compound	symmetry	case	method	remark	result	expt.
Mg₃Zn₅S₄Se₄	Pm, monoclinic	+0.75% [010] uniaxial strain	HSE06@PBE	-	computed band gap 2.95 eV	-
TiV₂W₃N₆	Imm2, orthorhombic	-1.5% [001] uniaxial strain	MACE-MPA-0 (machine-learned potential)	-	strain energy per atom 3.255 meV/atom; applied uniaxial stress (σ > 0 for tension) -7.499 GPa	-
MoSiC2	P3m1	-	DFT (PBE)	-	unit cell dimension a 3.125 Å; lattice constant c 11.04 Å; crystallographic density Dx 5.268 g/cm3; ⟨dNN⟩ 1.940 Å	-
chalcopyrite LiInTe2	I-42d	-	DFT (PBE)	-	B0 24 GPa	-
rock-salt strontium telluride	-	-2.4% [001] uniaxial strain	DFT-LDA	-	strain energy per atom 6.734 meV/atom; applied uniaxial stress (σ > 0 for tension) -2.660 GPa	-
Mg4RhNi6P6	Im-3m	-	DFT (PBE)	-	net magnetic moment μ 0.00 μB per atom	-
rutile tin dioxide	-	+1% [100] uniaxial strain	PBE+D3	-	effective mass of electrons 0.17 mₑ	unstrained SnO2 (P42/mnm): electron mass 0.3 m_e (density-of-states)
ordered GeS₀.₂Te₀.₈	I4/mmm, tetragonal	under 4 GPa	DFT (PBE)	-	unit cell dimension a 4.094 Å; lattice constant c 28.84 Å; crystallographic density Dx 6.223 g/cm3; ⟨dNN⟩ 2.807 Å; d_min(S–first shell) 2.625 Å; d_max from S to its first coordination shell 2.895 Å	-
Cs₂AgCrCl₆	P3̄m1, trigonal	-2% [112̄0] uniaxial strain	DFT-LDA	-	atomic volume 25.3 Å^3/atom	-
SnZnS₂	-	freestanding sheet	PBEsol+D3(BJ)	doubtful	ionisation energy 6.01 eV	-
Ti₄PtNi₃Si₄	Pm, monoclinic	(001) biaxial strain, ε = +1.2%	CHGNet 0.3.0 (machine-learned potential)	-	atomic volume 13.8 Å^3/atom	-
Li₃PS₄ (lithium thiophosphate)	I4̄2m, tetragonal	under 5 GPa	DFT (PBEsol)	without LO-TO splitting	highest phonon wavenumber at q = 0 (without LO–TO splitting) 558 cm^-1	-
HfSiC2	P3m1	-1% uniaxial strain along [0001]	AM05	-	reciprocal of the direction-averaged inverse hole effective mass 1.415 mₑ; strain energy per atom 0.573 meV/atom; applied uniaxial stress (σ > 0 for tension) -1.361 GPa	-
α-aluminum fluoride	-	under 6 GPa	DFT (PBE)	-	atomic volume 10.2 Å^3/atom	AlF3 (R-3c) at ambient pressure: volume 10.92 Å³/atom (diffraction)
CoPt₂Cu	R3m, rhombohedral	-	PET-OMat-S (machine-learned potential)	-	atomic volume 13.8 Å^3/atom	-
Ga₄TeSe₂S	R3m, rhombohedral	(0001) biaxial strain, ε = +4.5%	PBE+D3(BJ)	-	computed band gap 0.32 eV	-